DFT results

mTASK predicts that BN (space group F-43m, #216) (+1% biaxial strain parallel to (111)) has a calculated E<sub>g</sub>^dir of 10.84 eV. As measured, BN (hexagonal (layered), P63/mmc) has a smallest direct gap of 6.42 eV (film, 300 K, photocurrent excitation spectroscopy).

PBEsol gives 27R-CSi (+1.6% biaxial strain parallel to (0001)) a calculated E<sub>g</sub>^dir of 3.048 eV. In experiments on unstrained CSi (3C, F-43m), the smallest direct gap is 6.0 eV (298 K).

HSE06 gives Pt<sub>2</sub>Si<sub>2</sub>TiZr (space group P-4m2, #115) (-2.4% biaxial strain parallel to (100)) a calculated E<sub>g</sub>^dir of 1.642 eV.

HSE06 gives ZnIr2S4 (space group Fd-3m) a calculated E<sub>g</sub>^dir of 2.164 eV.

HSE06 gives AlIn<sub>3</sub>P<sub>3</sub>Sb (space group Pmm2, #25) (+1% biaxial strain parallel to (100)) a calculated E<sub>g</sub>^dir of 1.055 eV, an E(ε) − E(0) of 2.158 meV/atom and a half-trace of the in-plane stress tensor (compression negative) of 1.299 GPa.

HSE06 gives CuAuZnGeS4 (space group I-4) a calculated E<sub>g</sub>^dir of 1.546 eV.

WC gives Ba<sub>2</sub>BiLaO<sub>6</sub> (space group C2/m, #12) a calculated E<sub>g</sub>^dir of 2.458 eV. Measurements on it find an optical gap of 1.77 eV (monoclinic double perovskite, powder, diffuse reflectance).

WC gives AtH<sub>2</sub>Na<sub>3</sub> (space group I4/mmm, #139) a calculated E<sub>g</sub>^dir of 3.465 eV.

TPSSh gives ScRhTe (space group F-43m) (+0.75% biaxial strain in the (001) plane) a calculated E<sub>g</sub>^dir of 0.923 eV, an E(ε) − E(0) of 1.066 meV/atom and a half-trace of the in-plane stress tensor (compression negative) of 1.372 GPa.

HSE06+D3(BJ) gives HgB2C8As8 (space group P-3m1) a calculated E<sub>g</sub>^dir of 0.971 eV.

GW (G0W0 from r2SCAN) predicts that CaCd<sub>2</sub>K<sub>2</sub>Te<sub>4</sub> (space group C2/m, #12) has a calculated E<sub>g</sub>^dir of 2.553 eV.

PBEsol0 gives Ag2AlBS4 (space group I-4) (-1.5% biaxial strain in the (001) plane) a calculated E<sub>g</sub>^dir of 4.036 eV.

GLLB-SC gives SrPH (space group R3m) a calculated E<sub>g</sub>^dir of 3.010 eV.

HSEsol predicts that AgCuHgSiTe<sub>4</sub> (space group I-4, #82) has a calculated E<sub>g</sub>^dir of 0.732 eV and a harmonic mean of the directional hole effective masses of 0.178 m_e.

PBEsol gives IrKS<sub>2</sub> (space group R3m, #160) (uniaxial ε_[0001] = +3%, ε<sub>⊥</sub> = 0) a calculated E<sub>g</sub>^dir of 1.236 eV.

HSE06 predicts that NaTlS2 (space group P-6m2) (on the lattice of NaTlSe2) has a calculated E<sub>g</sub>^dir of 1.261 eV.

HSE06+D3(BJ) predicts that AsF<sub>6</sub>O<sub>2</sub>P (space group P-1, #2) (4 GPa) has a calculated E<sub>g</sub>^dir of 7.584 eV.

PBE0 predicts that scheelite-type O<sub>4</sub>SrW has a calculated E<sub>g</sub>^dir of 6.667 eV.

HSE06 gives SrPbTeO6 (space group P312) (+1.5% shear strain between [0001] and [11-20]) a calculated E<sub>g</sub>^dir of 3.446 eV.

r2SCAN+D3(BJ) predicts that InAl6N7 (space group R3m) (+1% uniaxial strain along [0001], other dimensions held) has a calculated E<sub>g</sub>^dir of 1.684 eV.

DD-r2SCANH predicts that BSe (space group R-3m, #166) (remark: doubtful: the cell may not be fully relaxed) has a calculated E<sub>g</sub>^dir of 4.077 eV.

HSE06 gives BeN<sub>2</sub>OSr<sub>3</sub> (space group P4/mmm, #123) a calculated E<sub>g</sub>^dir of 2.118 eV, a harmonic mean of the directional hole effective masses of 0.710 m_e, an isotropic shear modulus μ (Hill approximation) of 35.20 GPa, an E<sub>VRH</sub> of 92.25 GPa, a C<sub>11</sub> of 151.8 GPa and a C<sub>12</sub> of 38.05 GPa.

AM05 gives alpha-AgGaO<sub>2</sub> (under +6.75% shear between [1-100] and [11-20]) a calculated E<sub>g</sub>^dir of 1.770 eV. As measured, unstrained AgGaO2 (β, cristobalite structure, Pna21) has a band gap of 2.18 eV.

RS-DDH gives Cs<sub>2</sub>F<sub>5</sub>KOZr (space group I4mm, #107) a calculated E<sub>g</sub>^dir of 8.877 eV.

DD-r2SCANH+SOC gives BBaKO<sub>3</sub> (space group C2/m, #12) a calculated E<sub>g</sub>^dir of 7.018 eV.

PBEsol predicts that CaMoO<sub>6</sub>Sr<sub>2</sub> (space group C2/m, #12) has a calculated E<sub>g</sub>^dir of 2.384 eV. Measurements on CaMoO6Sr2 (P21/c) find a band gap of 2.7 eV (powder, diffuse reflectance).

M06-SX predicts that BGaP<sub>2</sub> (space group P3m1, #156) has a calculated E<sub>g</sub>^dir of 1.909 eV.

BEEF-vdW predicts that C2F6S (space group P21/m) has a calculated E<sub>g</sub>^dir of 4.185 eV.

HSE06 predicts that 4H-Se<sub>2</sub>Sn has a calculated E<sub>g</sub>^dir of 1.408 eV. Experimentally, Se2Sn (CdI2 type (C6), P-3m1) has a smallest direct gap of 1.62 eV (direct transition, optical absorption).

HSE06 gives Cl<sub>2</sub>Cs (space group C2/m, #12) (at the lattice parameters of CsBr<sub>2</sub>) a calculated E<sub>g</sub>^dir of 3.813 eV.

HSE06 predicts that β-cristobalite O<sub>2</sub>Si (space group I-42d, #122) ([100] axis strained uniaxially by +3%) has a calculated E<sub>g</sub>^dir of 7.413 eV. In the lab, unstrained O2Si (P42/mnm) shows an optical gap of 8.75 eV (single crystal, 290 K, optical absorption threshold).

r2SCANh gives BiCsF<sub>6</sub>Zn (space group P312, #149) (-1.5% biaxial strain parallel to (10-10)) a calculated E<sub>g</sub>^dir of 6.030 eV.